First-principles data

Q: What does r2SCAN give for Co2FeSiGe (Pmma)?
A: The N(E) within ~0.4 eV of EF is 0.620 states/eV per atom, the degree of spin polarisation around EF is -27.01 % and the largest local magnetic moment (spin contribution) is 2.577 μ_B.

Task: estimate the PBEsol result for Sb substituting for Sn in Y5Sn3 (P63/mcm) (1 in 12).
Answer: substitution energy E_sub -0.59 eV

Task: estimate the r2SCAN result for TaMoSi (P-62m).
Answer: V/N 15.2 Å^3/atom

Q: What does SevenNet-0 (machine-learned potential) give for the point defect Fe_Sn in SnAu5 (R32) (1 in 4)?
A: The substitution energy E_sub is 1.04 eV.

Task: estimate the HSE06 result for Sn3SiGe2N8 (Cm).
Answer: bulk modulus B 226 GPa

Q: What does PBEsol give for Ba2Cu2SSe2 (P-1) (remark: doubtful: it relaxed to a cell whose proportions differ from the given one's by over 8%)?
A: The hole eff. mass (directional harmonic avg.) is 0.516 m₀.

Q: What does PBEsol give for an InPt2Ti2(100) slab (P4/mbm) (7.4 Å film)?
A: The work function φ is 4.23 eV.

Q: What does MACE-MPA-0 (machine-learned potential) give for the point defect In_Si (next to 4 Nb, 9 Si and 1 Ti) in Nb2TiSi6 (C222) (1 in 24)?
A: The substitution energy E_sub is 1.88 eV.

Task: estimate the PBEsol result for an isolated sheet of Mo5S7SeTe2 (remark: doubtful).
Answer: electron affinity χ 3.96 eV

Task: estimate the PBEsol result for the (001) surface of CoNi5 (P2/m) (12.0 Å film).
Answer: avg. NN distance rNN 2.423 Å, extent of the slab's atomic coordinates along the surface normal 9.950 Å and minimum interatomic distance 2.408 Å

Q: What does r2SCAN+rVV10 give for RuCr3 (P4/mmm) (remark: doubtful: it includes the strain energy of another functional's geometry)?
A: The heat of formation is 0.12 eV per atom.

Task: estimate the rev-vdW-DF2 result for ZrAgAl (Cmcm).
Answer: N(E) within ~0.2 eV of EF 0.471 states/eV per atom

Task: estimate the PBEsol result for a GaZn2Ag(110) slab (P4/mmm) (9.6 Å film) (remark: doubtful).
Answer: N(E) within ~0.2 eV of EF 0.221 states/eV per atom

Q: What does r2SCAN+D3(BJ) give for the neutral point defect V_I (site 2 of 2) in BiTlNa2I6 (R3) (30-atom cell, from the pure elements) (remark: doubtful: it includes the strain energy of another functional's geometry)?
A: The formation enthalpy is 2.23 eV.

Task: estimate the r2SCAN result for CuAl2 (P21/m).
Answer: V/N 14.2 Å^3/atom
As measured, CuAl2 (I4/mcm) has a volume of 14.96 Å³/atom (diffraction).

Task: estimate the vdW-DF2 result for a trigonal lithium hexafluorozirconate(11-20) slab (7.5 Å film) (remark: doubtful: it includes the strain energy of another functional's geometry).
Answer: surface formation energy 1.06 J/m^2